According to HSE06+D3(BJ), a freestanding sheet of beta-GaSe (1 monolayer) has a calculated band gap of 2.95 eV. When GaSe (P63/mmc) is measured, the band gap is 2.3 eV (film, 3 layers, 77 K, scanning tunnelling spectroscopy).
At the DFT (r2SCAN) level, triclinic SiGe₃N₄O₂ in No. 1 shows a mean electron effective mass of 0.37 m_e.
According to DFT (PBEsol), Hf2MoWO10 in Pm has a mean electron effective mass of 2.52 m_e.
At the DFT (r2SCAN) level, orthorhombic Fe₄Pt₅Ni₇ in No. 35 shows a calculated band gap of 0.00 eV.
At the DFT (PBEsol) level, 2H-SiC in No. 186 shows a static dielectric constant of 10.6. In experiments on SiC (cubic), the static permittivity is 9.72 (298 K, from infrared).
At the SevenNet-0 (machine-learned potential) level, trigonal SnTiO₄ in No. 149 shows a formation energy of -2.20 eV/atom.
According to DFT (PBE), the neutral point defect V_Sc (site 1 of 2) in tetragonal Sc₃InN₄ in No. 139 (32-atom host supercell) (remark: doubtful: the moment doesn't fit the electron count, so bands are partly filled on this k-mesh) has a net spin moment of the cell of 1.131 μB and a largest spin moment on one atom of 0.099 μB.
At the DFT (PBE) level, the neutral point defect V_Ca in trigonal CaZn₂Sb₂ in No. 164 (30-atom supercell, referenced to the pure elements) shows a formation energy of 2.76 eV.
According to PET-OMat-S (machine-learned potential), monoclinic In₃Ga₃AsP₄Sb in No. 6 has a formation energy of -0.23 eV/atom.
At the DFT (PBEsol) level, hexagonal ZrTiPt₆ in No. 194 shows a density of states within about 0.4 eV of the Fermi level of 0.393 states/eV per atom.
According to DFT (PBE), the (1 0 0) face of tetragonal LaZnSbO in No. 129 (6.4 Å thick film) has an ionization energy of 2.87 eV.
At the PET-OMat-S+D3(BJ) (machine-learned potential) level, monoclinic In₄AlGaP₃As₃ in No. 8 shows a bulk modulus of 63 GPa.
At the DFT-LDA level, the (0 0 1) face of orthorhombic PdGe (6.3 Å thick film) (remark: doubtful: it includes the strain energy of another functional's geometry) shows a surface energy of 1.47 J/m2.
At the r2SCAN+D3(BJ) level, a freestanding sheet of monoclinic NbW₃S₈ in No. 8 (2-layer stack) shows a cleavage energy of 0.53 J/m2.
At the SCAN level, hexagonal Ta₅NbN₆ in No. 189 shows a density of states within about 0.4 eV of the Fermi level of 0.112 states/eV per atom.
At the DFT (r2SCAN) level, tetragonal Ta₂Si in No. 140 (remark: doubtful: it includes the strain energy of another functional's geometry) shows a formation energy of -0.60 eV/atom. Experiment gives it a formation enthalpy of -30.7 kcal/mol (tetragonal).
At the PBE+D3(BJ) level, a freestanding sheet of rhombohedral CrSiTe₃ in No. 148 (1 monolayer) shows an ionization energy of 4.84 eV.
According to vdW-DF, PtMo3Te4Se4 in Pm has a calculated band gap of 0.00 eV.
According to DFT (PBE), the point defect N_C in tetragonal TaSiC₂ in No. 115 (1 out of 16) has a substitution energy of -1.46 eV.
At the HSE06@PBE level, the (110) surface of fergusonite YNbO4 in C2/c (9.5 Å film) shows a calculated band gap of 5.37 eV. Measurements on bulk YNbO4 (monoclinic fergusonite, C2/c) find a band gap of 4.56 eV (powder, 300 K, diffuse reflectance).
According to DFT (PBEsol), Ta2VC3 in C2/m has a density of states within about 0.4 eV of the Fermi level of 0.443 states/eV per atom.
According to DFT (PBEsol), monoclinic Ga₂Al₂P₃Cl₃ in No. 5 has a shortest distance between two atoms of 2.327 Å.
According to HSE06@PBE, the (0 0 1) face of perovskite BaZrS₃ (6.9 Å thick film) has a calculated band gap of 2.81 eV. As measured, bulk BaZrS3 (Pnma) has a band gap of 1.94 eV (powder).
According to optB88-vdW, a freestanding sheet of WMoTe₃S (remark: doubtful) has a density of states within about 0.4 eV of the Fermi level of 0.272 states/eV per atom.